Gd1 Sc1 Si1 in I4/mmm, No. 139, under biaxial strain of +4.5% in the (001) plane, other dimensions fixed by PBEsol -> average nearest-neighbor distance 2.963 Å, minimum first-shell coordination distance d_min of Gd 3.073 Å, maximum first-shell Gd–neighbour separation r_max 3.181 Å
Ni1 O3 Pb1 in Pm-3m, No. 221 by HSE12s (remark: without LO-TO splitting) -> top zone-centre optical mode 495 cm-1
As2 Ir1 Mn1 Sr1 in F222, No. 22 by MS-B86bl -> computed band gap Eg 0.00 eV
C10H9N3 in P-1, No. 2, 2 GPa by HSE06+D3 -> computed band gap Eg 3.46 eV
NaLiCuF6 in P-31c by SevenNet-0 (machine-learned potential) -> bulk modulus B0 31 GPa
MgMn2GeO6 in R3 by HSE06 -> computed band gap Eg 2.36 eV
Co6 Ni1 Ta2 Ti2 in P3m1, No. 156 by r2SCAN+rVV10 -> mean atomic volume 12.6 Å³/atom
Au2 Lu1 O4 in I4_1/a, No. 88 by MACE-MPA-0 (machine-learned potential) -> mean atomic volume 12.6 Å³/atom
Ag1 Eu1 F1 Te1 in P4/nmm, No. 129, -1.5% uniaxial deformation along [110] by HSE06 -> net magnetization 1.75 μ_B/atom
Co2 Cu3 Ni6 Ru4 in C2/m, No. 12, -1.5% uniaxial deformation along [010] by PET-OMat-S (machine-learned potential) -> elastic strain energy 2.265 meV/atom, applied uniaxial stress (σ > 0 for tension) -4.181 GPa
Co5 Fe1 Li2 in I4/mmm, No. 139 by LDA -> density of states within about 0.2 eV of the Fermi energy 1.044 states/eV per atom, spin polarization ratio near the Fermi energy -54.99 %, largest local magnetic moment (spin contribution) 2.389 μ_B
Nb1 O4 Sc1 in I4_1/amd, No. 141 by DD-r2SCANH -> computed band gap Eg 5.85 eV [expt.: Nb1 O4 Sc1 (P2/c): optical gap = 4.8 eV (from a fit with excitons, not a Tauc plot, at room temperature, by diffuse reflectance, on a powder)]
Au1 Pb1 Zn2 in P4/mmm, No. 123 by PBEsol+D3(BJ) -> E_form 0.04 eV atom⁻¹
ordered ReSTe0.5Se0.5 in Imm2, No. 44 by r2SCAN-L (remark: doubtful: so small a gap may close between the k-points) -> computed band gap Eg 0.02 eV
C30H36Br2N2O4 in P-1, at 1 GPa by HISS -> computed Eg (direct) 2.857 eV
Er2 O7 Zr2 in C2/m, No. 12 by SevenNet-0+D3(BJ) (machine-learned potential) -> E_form -3.47 eV atom⁻¹
Ni1 O3 Sr1 in P6_3mc, No. 186, under biaxial strain of -2.25% in the (11-20) plane, other dimensions fixed by SCAN0 -> computed band gap Eg 4.08 eV
Ta8 V1 in I4/mmm, No. 139 by PET-OMat-S (machine-learned potential) -> lowest Γ-point phonon frequency excluding acoustic modes (imaginary reported as negative) 70.67 cm-1
HfCoPdIn in P4/nmm by PBEsol (remark: doubtful) -> net magnetization 0.17 μ_B/atom
ordered Sn0.5Ge0.5Se0.5Te0.5 in R3m, No. 160 by r2SCAN+rVV10 -> mean atomic volume 27.3 Å³/atom
O in I4/mmm, No. 139, 4 GPa by TPSS -> density of states within about 0.2 eV of the Fermi energy 0.362 states/eV per atom, average Fermi velocity 5.903 10⁵ m/s
O2 Pr2 Se1 in P-3m1, No. 164, keeping the Pr2O2S lattice by WC -> net magnetization 0.80 μ_B/atom
Ca7 O2 Sb3 in I4/mmm, No. 139, keeping the Ca7Bi3O2 lattice by r2SCAN -> computed band gap Eg 0.00 eV
Co1 Rh5 in P-3m1, No. 164, under biaxial strain of +1% in the (0001) plane, other dimensions fixed by BEEF-vdW -> net magnetization 0.34 μ_B/atom